compound & symmetry & system & functional & remark & result & expt. \\
\hline
Ir4YSr & F-43m & - & DFT-r2SCAN & - & lowest optical phonon at the zone centre (negative if imaginary) 60.65 cm⁻¹ & - \\
ScCuS2 & I-42d & +3.38% shear, axes [001] and [110] & DFT-PBEsol & - & calculated smallest direct gap 1.320 eV & unstrained ScCuS2 (P3m1): smallest direct gap = 2.3 eV (optical absorption) \\
Sc6SbAs2Se3 & C2/m & - & DFT-PBEsol & - & elastic Debye temperature 384.5 K & - \\
AlGaS2Se & Cm & +2.4% axial strain in the [010] direction & DD-PBE0 & - & calculated band gap 3.05 eV & - \\
InLa2Si & P4/mmm & at the lattice parameters of La2InGa & DFT-r2SCAN & doubtful & mean Fermi velocity 3.401 10⁵ m/s & - \\
B3N2P & Imm2 & +2.4% biaxial strain in the (100) plane & MACE-MPA-0 (machine-learned potential) & doubtful: it relaxed to a cell whose proportions differ from the given one's by over 8% & volume 8.3 Å³ per atom & - \\
Hf2CSe & R-3m & - & DFT-HSE06 & - & density of states within about 0.2 eV of the Fermi level 0.269 states/eV per atom; mean Fermi velocity 3.666 10⁵ m/s & - \\
PbMgCs2Cl6 & Fm-3m & - & DFT-PBEsol & - & elastic constant C44 9.46 GPa; Poisson's ratio (Hill average) 0.303; longitudinal speed of sound in a polycrystal 3.497 km/s; transverse speed of sound in a polycrystal 1.859 km/s; elastic Debye temperature 199.2 K & - \\
VMgO3 & Cmcm & uniaxial ε_[001] = -3%, ε_⊥ = 0 & DFT-PBEsol & - & net moment 0.20 μB per atom & - \\
tetragonal YLiO2 & - & - & DFT-PBEsol & doubtful & hole mass (harmonic mean over directions) 0.913 m_e & - \\
Lu3MgO & Pm-3m & - & DFT-r2SCAN & - & volume 20.6 Å³ per atom & - \\
Ga4Cd & C2/m & - & DFT-HSE06 & - & calculated band gap 0.00 eV & - \\